Calculated properties

Formula & Space group & System & lab value & Theory & Remark & Result \\
\hline
Cd$_2$CoGe$_2$O$_7$ & P$\bar{4}$2$_1$m, tetragonal & - & - & PBE+U & - & net magnetic moment μ 0.00 μB per atom \\
TaSbO5 & P2/m & +1.6% biaxial strain in the (001) plane & - & AM05 & doubtful: it includes the strain energy of another functional's geometry & energy relative to the unstrained structure 13.88 meV atom⁻¹ \\
ordered Hf$_{0.6}$Zr$_{0.4}$O$_2$ & R$\bar{3}$m, rhombohedral & +1.5% (10$\bar{1}$0) biaxial strain & - & PET-OMat-S (machine-learned potential) & - & atomic volume 11.1 A^3/atom \\
Te2MoO9 & Cmmm & - & - & PET-OMat-S (machine-learned potential) & - & bulk modulus 138 GPa \\
ScInGaN3 & P3m1 & -2.4% biaxial strain in the (10-10) plane, other dimensions held & - & WC & doubtful & harmonic mean of the directional hole effective masses 0.660 m_0 \\
polarite (BiPd) & - & - & volume 20.90 Å³/atom (diffraction) & SevenNet-l3i5 (machine-learned potential) & - & atomic volume 22.0 A^3/atom \\
MnCd3O4 & Pm-3m & - & - & PBE & not the ground state & calculated band gap E$_g$ 0.00 eV \\
La$_2$RuAlO$_6$ & P4/mmm, tetragonal & - & - & CHGNet 0.3.0 (machine-learned potential) & - & elastic tensor component C$_{44}$ 20.57 GPa; Poisson's ratio (Hill) 0.403; longitudinal acoustic velocity (polycrystalline average) 5.886 km/s; polycrystalline transverse sound velocity 2.375 km/s; Debye temperature from elastic constants 350.6 K \\